- tetragonal molybdenum disilicide(001) surface, 15.6 Å slab: rVV10 density of states within about 0.2 eV of the Fermi energy 0.253 states/eV per atom
- zirconium ditelluride (ZrTe2) (P-3m1, trigonal), neutral tellurium self-interstitial, 27 atoms/cell: PBE+D3(BJ) max. displacement of host atoms 0.383 angstrom
- ZrSnC2 (P3m1, trigonal), neutral vacancy on the carbon sublattice (site 4 of 8), 48 atoms/cell: DFT-PBE mean outward relaxation of the nearest neighbours around the defect 0.004 angstrom, max. displacement of host atoms 0.055 angstrom
- Ni (Fm-3m): DFT-PBEsol density of states within about 0.4 eV of the Fermi energy 1.548 states/eV per atom, spin polarization around the Fermi energy -68.91 %, highest spin moment of any atom 0.698 μ_B; vs experimental value: ordered moment = 0.6 μB (for Ni, reduced to saturation at 0 K)